compound; symmetry; case; method; remark; result; experimental value
BiSb; P2/m; 1 + 1 superlattice; PBE; -; "density ρ 7.934 g/cc; mean nearest-neighbour distance 2.975 Å; length of lattice vector a 4.694 Å; lattice parameter b 4.498 Å; length of lattice vector c 6.578 Å; conventional unit cell angle β 94.64 °"; BiSb (R-3m): density = 8.392 g/cm³ (284.15 K, specific gravity of Bi-Sb alloy)
monoclinic Ta₂Nb₂Si₃Ge; #6; -; LDA; doubtful: it includes the strain energy of another functional's geometry; ΔE_f -0.3 eV per atom; -
Mg3AsP; P-3m1; 2 + 2 superlattice; PBEsol; -; "density ρ 2.955 g/cc; mean nearest-neighbour distance 2.622 Å; length of lattice vector a 4.199 Å; length of lattice vector c 13.16 Å; average distance from As to its 7 nearest neighbors 2.733 Å; average distance from P to its 7 nearest neighbors 2.691 Å"; -
Bi2Se2Te; -; sheet, two layers, turned 180°, Se over Bi; PBE0@PBE; -; calculated minimum direct energy gap 1.795 eV; -
molybdenum ditelluride (MoTe₂); -; nanosheet, bilayer, one layer rotated by 180°, Te directly above Te; r2SCAN+rVV10; -; ionization energy 5.0 eV; -
orthorhombic K₂TaNbO₆; #25; superlattice with a 1 + 1 repeat; PBE; -; volume per atom 13 Å³/atom; -
tetragonal NaInSe₂; #122; -; PET-OMat-S+D3(BJ) (machine-learned potential); -; ΔE_f -0.8 eV per atom; -
ordered InSe₀.₅S₀.₅; -; nanosheet, bilayer, 180° twist, S on top of Se; PBEsol+D3(BJ); -; binding energy per unit area between the two layers 0.308 J m⁻²; -
Ge₂P₂Te; -; nanosheet; PBE+D3(BJ); -; ΔE_f 0.2 eV per atom; -
orthorhombic PtNiSi₂; #31; -; LDA; -; calculated band gap 0.0 eV; -
MnFe2Co; Pmmm; -; vdW-DF-cx; -; ΔE_f 0.0 eV per atom; -
monoclinic AlGaB₄N₆; #6; superlattice with a 1 + 1 repeat; vdW-DF-C09; -; directionally averaged hole effective mass (harmonic mean) 0.793 m_0; -
SrTiO3; P4mm; -; PET-MAD-S 1.6 (machine-learned potential); -; volume per atom 12 Å³/atom; SrTiO3 (Pm-3m): volume = 11.91 Å³/atom (diffraction)
cubic barium titanium oxide; -; -; PBE; -; m_e* 0.60 m_0; BaTiO3 (P4mm): electron mass = 6.5 m_e (n-type)
ZnSnO2; P4mm; 1 + 1 superlattice; LDA; -; "directionally averaged hole effective mass (harmonic mean) 0.999 m_0; maximum phonon frequency at Γ (simulation cell) 557.6 cm-1"; -
trigonal ordered Zn₀.₅Cd₀.₅Te; #156; superlattice with a 4 + 4 repeat; HSE06@PBE; -; calculated band gap 1.3 eV; -